Simulation summary

KMgSb (P63mc), (10-10) surface, 4.2 Å film | GGA-PBEsol | surface energy: 0.41 J/m²
ordered Sc0.5In0.5N (P4/mmm) | GGA-PBE (remark: doubtful) | mean electronic relative permittivity: 10.60 | long-wavelength refractive index (mean over directions): 3.256
TaCu (R-3m) | LDA (remark: doubtful: it includes the strain energy of another functional's geometry) | energy of formation: 0.33 eV per atom
Td-WTe2, two-dimensional crystal, 2L | LDA | work function: 4.56 eV [lab value: WTe2 (Pmn21): work function = 4.9 eV ((001) face, laser ARPES)]